DFT results

compound, space group, system, measured, theory, result
Cl3 Cs1 Tl1, "Fm-3m, no. 225", +1% uniaxial strain parallel to [111], -, r2SCAN, cell length a 11.18 Å; density ρ 4.219 g/cc; mean nearest-neighbour distance 2.911 Å; shortest Cl–neighbor distance in the first coordination shell 2.608 Å; distance from Cl to its farthest first-shell neighbor 2.608 Å; average lateral strain -0.420 %
Ge3 Sc2 Te6, "R3m, no. 160", "(0001) biaxial strain, ε = +1%", -, rev-vdW-DF2, cell length a 4.128 Å; lattice constant c 64.24 Å; density ρ 5.640 g/cc; mean nearest-neighbour distance 2.847 Å; shortest Ge–neighbor distance in the first coordination shell 2.793 Å; distance from Ge to its farthest first-shell neighbor 2.813 Å
Cu2 La1, "P6/mmm, no. 191", "(11-20) biaxial strain, ε = -0.5%", "unstrained Cu2 La1 (P6/mmm): a = 4.346, c = 3.82 Å (300 K, powder X-ray diffraction)", PBEsol, cell length a 4.268 Å; lattice constant c 3.723 Å; density ρ 7.480 g/cc; mean nearest-neighbour distance 2.670 Å; shortest La–neighbor distance in the first coordination shell 3.081 Å; distance from La to its farthest first-shell neighbor 3.100 Å
Pt1 S2, -, two-dimensional crystal, -, PBEsol, cell length a 3.536 Å; mean nearest-neighbour distance 2.377 Å; thickness between the outermost atoms 2.434 Å
beta-BiI, -, -, "a = 14.359, b = 4.423, c = 10.481 Å (single crystal, 302 K, single-crystal X-ray diffraction, on the paper's own axes)", r2SCAN+D3(BJ), cell length a 14.84 Å; lattice constant b 4.374 Å; lattice constant c 10.62 Å; density ρ 6.822 g/cc; mean nearest-neighbour distance 3.081 Å; lattice angle β of the conventional cell 108.4 deg
ScBi2FeO6, R3, +3% biaxial strain in the (0001) plane, -, PBEsol, cell length a 5.813 Å; lattice constant c 13.76 Å; density ρ 7.608 g/cc; mean nearest-neighbour distance 2.075 Å; shortest Bi–neighbor distance in the first coordination shell 2.257 Å; distance from Bi to its farthest first-shell neighbor 2.581 Å
Pt3 S4 Se2, "P-3m1, no. 164", -, -, rVV10, cell length a 3.686 Å; lattice constant c 15.35 Å; density ρ 8.014 g/cc; mean nearest-neighbour distance 2.472 Å; shortest S–neighbor distance in the first coordination shell 2.448 Å; distance from S to its farthest first-shell neighbor 2.459 Å
C1 Hf1 N1 Zr1, "P2/m, no. 10", "P2/m configuration, 67% heteroatomic pairs", -, PBEsol, cell length a 5.611 Å; lattice constant b 3.243 Å; lattice constant c 10.76 Å; density ρ 10.19 g/cc; mean nearest-neighbour distance 2.288 Å
MgSO4, F-43m, at 1.5 GPa, MgSO4 (orthorhombic) at ambient pressure: density 2.93 g/cm³, r2SCAN, cell length a 7.724 Å; density ρ 1.735 g/cc; mean nearest-neighbour distance 1.528 Å; ⟨d⟩ from the Mg site to its 4 NNs 1.889 Å
C1 Nb1 Ta1, "P3m1, no. 156", -, -, PBEsol, cell length a 3.102 Å; lattice constant c 4.934 Å; density ρ 11.55 g/cc; mean nearest-neighbour distance 2.179 Å; shortest C–neighbor distance in the first coordination shell 2.177 Å; distance from C to its farthest first-shell neighbor 2.181 Å
Hf1 O4 Ti1, "I-4m2, no. 119", pressure: 15 GPa, Hf1 O4 Ti1 (Pbcn) at ambient pressure: density 7.21 g/cm³, PBE, cell length a 3.857 Å; lattice constant c 9.675 Å; density ρ 6.700 g/cc; mean nearest-neighbour distance 1.952 Å; shortest O–neighbor distance in the first coordination shell 1.940 Å; distance from O to its farthest first-shell neighbor 2.115 Å
BaLiAgGeSe4, I-4, +1% uniaxial strain along [001], -, PBEsol, cell length a 6.982 Å; lattice constant c 8.355 Å; density ρ 5.223 g/cc; mean nearest-neighbour distance 2.548 Å; shortest Se–neighbor distance in the first coordination shell 2.365 Å; distance from Se to its farthest first-shell neighbor 2.663 Å
YNbO4, I-4m2, at 4 GPa, "YNbO4 (β-fergusonite, C2/c) at ambient pressure: density 5.57 g/cm³ (calculated from cell)", PBEsol, cell length a 3.971 Å; lattice constant c 10.80 Å; density ρ 4.794 g/cc; mean nearest-neighbour distance 1.995 Å; shortest Y–neighbor distance in the first coordination shell 2.123 Å; distance from Y to its farthest first-shell neighbor 2.123 Å
Ge1 Si5 W3, "Fmm2, no. 42", pressure: 4 GPa, -, r2SCAN, cell length a 4.545 Å; lattice constant b 13.63 Å; lattice constant c 7.824 Å; density ρ 10.47 g/cc; mean nearest-neighbour distance 2.579 Å; shortest Si–neighbor distance in the first coordination shell 2.568 Å
Ge1 N8 Si5, "Pm, no. 6", "(010) biaxial strain, ε = +3%", -, PBEsol, cell length a 7.907 Å; lattice constant b 2.907 Å; lattice constant c 7.934 Å; density ρ 3.410 g/cc; mean nearest-neighbour distance 1.767 Å; shortest Ge–neighbor distance in the first coordination shell 1.819 Å
Ge3 Se4 Sn1, "C2/m, no. 12", "(001) biaxial strain, ε = -1%", -, r2SCAN, cell length a 13.27 Å; lattice constant b 3.995 Å; lattice constant c 7.132 Å; density ρ 5.838 g/cc; mean nearest-neighbour distance 2.745 Å; shortest Sn–neighbor distance in the first coordination shell 2.935 Å